Calculated properties

compound & space group & method & remark & result & expt. \\
\hline
gillespite I (BaFeSi4O10) & - & B3LYP, Reuss's bound, as under hydrostatic pressure & - & bulk modulus 79 GPa & bulk modulus 62 GPa (gillespite I (tetragonal), single crystal, isothermal, static compression) \\
RbTbSe2 & R-3m, rhombohedral & LAK & - & formation energy -1.97 eV per atom & - \\
rock-salt RbI & - & r²SCAN & - & TO phonon at Γ 74.8 cm⁻¹ & zone-centre TO phonon 74.32 cm⁻¹ \\
Pb3Bi(PO4)3 & Cc, monoclinic & BEEF-vdW & - & volume 15.7 Å³ per atom & - \\
LaAgSb2 & P4/nmm & LDA & - & volume 24.9 Å³ per atom & - \\
ReB4 & P63/mmc, hexagonal & r²SCAN & - & lattice constant a 2.927 Å; lattice constant c 10.788 Å & a = 2.93, c = 10.815 Å (hexagonal, puckered boron layers linked by B2 dumbbells, 300 K, synchrotron powder XRD) \\
chalcopyrite MnGeAs2 & - & BEEF-vdW & - & lattice constant a 5.886 Å; lattice constant c 11.279 Å & - \\
CrBr3 & R-3, rhombohedral & B3LYP & it relaxed far from the starting structure & highest phonon at Γ with LO-TO splitting 301 cm⁻¹ & - \\